sylvite (potassium chloride), (001) surface, 9.4 Å thin film by PBE+D3(BJ) => conduction band minimum below the vacuum level 1.19 eV; vs expt.: KCl (Fm-3m): electron affinity 0.6 eV (published photoelectric threshold minus luminescence-excitation gap)
B2CS, 2D sheet by HSE06@PBE (remark: doubtful) => conduction band minimum below the vacuum level 2.84 eV